Computed values

Crystal & Symmetry & System & Functional & Result & lab value \\
\hline
PbGeBr4 & C2/m & - & PET-OMat-S (machine-learned potential) & lowest optical phonon at the zone centre (negative if imaginary) -93.06 cm⁻¹ & - \\
calcium zinc oxide (CaZnO2) & R-3m & - & rigid-ion Morse (force field) & lowest optical phonon at the zone centre (negative if imaginary) 123.0 cm⁻¹ & - \\
gallium aluminum arsenide (Ga2AlAs3) & Imm2 & -2% isotropic strain within the (001) plane & GFN1-xTB (tight binding) & lowest optical phonon at the zone centre (negative if imaginary) 57.06 cm⁻¹ & - \\
NiTi2 intermetallic & Fm-3m & keeping the NiCu2 lattice & DFT-PBE & lowest optical phonon at the zone centre (negative if imaginary) 296.9 cm⁻¹ & - \\
Ti4AlC2Bi & P-6m2 & - & PET-MAD-S 1.6 (machine-learned potential) & lowest optical phonon at the zone centre (negative if imaginary) 68.85 cm⁻¹ & - \\
hexagonal diamond silicon & - & under biaxial strain of +4.5% in the (0001) plane, other dimensions fixed & optB86b-vdW & lowest optical phonon at the zone centre (negative if imaginary) 102.8 cm⁻¹ & - \\
Ge7C5 & R3 & - & GFN1-xTB (tight binding) & lowest optical phonon at the zone centre (negative if imaginary) 94.00 cm⁻¹ & - \\
iridium lead germanide (Ir6PbGe) & P-6m2 & - & SevenNet-l3i5 (machine-learned potential) & lowest optical phonon at the zone centre (negative if imaginary) -42.31 cm⁻¹ & - \\
Cs4WTeO6 & P3 & - & DFT (LDA) & lowest optical phonon at the zone centre (negative if imaginary) 42.94 cm⁻¹; mean electronic relative permittivity 3.357; long-wavelength refractive index (mean over directions) 1.832; birefringence (extraordinary less ordinary index) 0.097 & - \\
magnesium zinc aluminum oxide (MgZnAl4O8) & F-43m & - & MACE-MPA-0 (machine-learned potential) & lowest optical phonon at the zone centre (negative if imaginary) 195.2 cm⁻¹ & - \\
AlGaO3 & R32 & - & SevenNet-l3i5 (machine-learned potential) & lowest optical phonon at the zone centre (negative if imaginary) 175.5 cm⁻¹ & - \\
CuAu-ordered InGaP2 & P-4m2 & - & DFT-r2SCAN & lowest optical phonon at the zone centre (negative if imaginary) 85.54 cm⁻¹ & - \\
Y4Sb2S3 & P-43m & - & PET-OMat-S+D3(BJ) (machine-learned potential) & lowest optical phonon at the zone centre (negative if imaginary) -40.28 cm⁻¹ & - \\
indium gallium selenide (In3GaSe4) & P3m1 & - & PBE+D3(BJ) & lowest optical phonon at the zone centre (negative if imaginary) 18.99 cm⁻¹ & - \\
Zn2SeTe & R3m & under uniaxial strain of +1% in the [0001] direction & Stillinger-Weber (force field) & lowest optical phonon at the zone centre (negative if imaginary) 76.03 cm⁻¹ & - \\
tin dioxide & R32 & - & DFT-PBE & lowest optical phonon at the zone centre (negative if imaginary) -49.03 cm⁻¹; mean electronic relative permittivity 2.653; long-wavelength refractive index (mean over directions) 1.629; birefringence (extraordinary less ordinary index) 0.070 & SnO2 (cassiterite, P42/mnm): refractive index = 1.9968 (at 589 nm, anisotropic crystal), size of the birefringence = 0.0973 (at 578 nm, 289 K); SnO2 (rutile, P42/mnm): electronic permittivity = 4 (directional average) \\
Sr2MnFeO6 & P4/mmm & - & SevenNet-l3i5 (machine-learned potential) & lowest optical phonon at the zone centre (negative if imaginary) 72.02 cm⁻¹ & - \\
Zn3SSe2 & P3m1 & - & DFT-PBE & lowest optical phonon at the zone centre (negative if imaginary) 51.57 cm⁻¹ & - \\
K2Ca2AsBi & P4mm & - & DFT-PBE & lowest optical phonon at the zone centre (negative if imaginary) 40.01 cm⁻¹ & - \\
lead calcium copper selenide (PbCaCu2Se4) & P4/mmm & - & DFT-PBE & lowest optical phonon at the zone centre (negative if imaginary) 30.68 cm⁻¹ & - \\
indium gallium antimonide (InGa3Sb4) & R3m & - & PET-OMat-S (machine-learned potential) & lowest optical phonon at the zone centre (negative if imaginary) 28.85 cm⁻¹ & - \\
potassium trisulfide & Cmc2_1 & -3% isotropic strain within the (001) plane & DFT-PBEsol & lowest optical phonon at the zone centre (negative if imaginary) 60.60 cm⁻¹ & - \\
alpha-quartz GeO2 & P3121 & - & DFT-PBEsol & lowest optical phonon at the zone centre (negative if imaginary) 118.3 cm⁻¹; mean electronic relative permittivity 3.176; long-wavelength refractive index (mean over directions) 1.782; birefringence (extraordinary less ordinary index) 0.033 & refractive index = 1.735 (quartz), size of the birefringence = 0.04 (hexagonal); GeO2 (P42/mnm): electronic permittivity = 4.1 (in the basal plane) \\
YAlO3 & R-3c & +0.5% biaxial strain in the (0001) plane & DFT-PBEsol & lowest optical phonon at the zone centre (negative if imaginary) 32.83 cm⁻¹ & - \\
rhombohedral antimony & R-3m & at 4.5 GPa & DFT-PBEsol & lowest optical phonon at the zone centre (negative if imaginary) 70.69 cm⁻¹ & - \\
lanthanum yttrium oxide & P3m1 & +1% isotropic strain within the (0001) plane & PET-MAD-S 1.6 (machine-learned potential) & lowest optical phonon at the zone centre (negative if imaginary) 105.1 cm⁻¹ & - \\
yttrium scandium gallium nitride (Y2Sc5GaN8) & C222 & - & PET-OMat-S (machine-learned potential) & lowest optical phonon at the zone centre (negative if imaginary) -69.48 cm⁻¹ & - \\
AlB2-type hafnium diboride & - & under uniaxial strain of +1.5% in the [0001] direction & DFT-PBEsol & lowest optical phonon at the zone centre (negative if imaginary) 440.9 cm⁻¹ & - \\
vanadium disulfide & - & freestanding sheet, +0.75% in-plane uniaxial strain perpendicular to the shortest lattice vector & DFT-r2SCAN & lowest optical phonon at the zone centre (negative if imaginary) 204.9 cm⁻¹ & - \\
AlBN2 & P3m1 & at 2 GPa & DFT-PBEsol & lowest optical phonon at the zone centre (negative if imaginary) 301.3 cm⁻¹; mean electronic relative permittivity 4.930 & - \\
palladium platinum nickel oxide (PdPtNi2O4) & C2/m & - & MACE-MPA-0 (machine-learned potential) & lowest optical phonon at the zone centre (negative if imaginary) 71.57 cm⁻¹ & - \\
SiGe & P-6m2 & under uniaxial strain of -0.8% in the [11-20] direction & Tersoff (force field) & lowest optical phonon at the zone centre (negative if imaginary) 84.61 cm⁻¹ & - \\